Calculated properties

According to r²SCAN+rVV10, GaInSe3 (No. 9) has a volume of 26.8 Å³ per atom.
At the r²SCAN+U+rVV10 level, Mn2Sr2O5 (No. 55) shows a magnetic moment per atom of 0.00 μ_B/atom.
According to the Bethe-Salpeter equation (on r²SCAN's bands), beta-B2O3 (gap: HSE06) has an Eb^BSE (lowest singlet exciton) of 1.327 eV and an exciton singlet–triplet splitting of 316.8 meV.
According to optB86b-vdW, AuSe2Cl (No. 63) has a magnetic moment per atom of 0.00 μ_B/atom.
According to GGA-PBE, Rh3UB2 (No. 191) has a theoretical density of 11.90 g/cc, a decomposition energy ΔEd (compound minus competing phases) of 17 meV/atom, an atomization energy per atom of 6.52 eV/atom and a D(EF) of 1.08 per eV per atom.
At the r²SCAN+rVV10 level, NbCu2TlS4 (No. 40) (gap: HSE06, wavelength: 470, thickness: 500) shows a calculated Kane energy EP of the lowest direct interband transition of 0.00 eV.
According to r²SCAN+U, olivine-type CoPO4 has a maximum local magnetic moment of 2.98 Bohr magnetons, a Js of 0.00 T and an energetic preference for ferromagnetism over the lowest-lying alternative ordering of -32 meV per magnetic atom. Measurements on it find an ordered moment of 3.1 μB (for Co, neutron powder diffraction).
According to r²SCAN, TaW2 (Fmmm) has a theoretical density of 18.44 g/cc, an atomization energy per atom of 8.03 eV/atom and a D(EF) of 0.41 per eV per atom.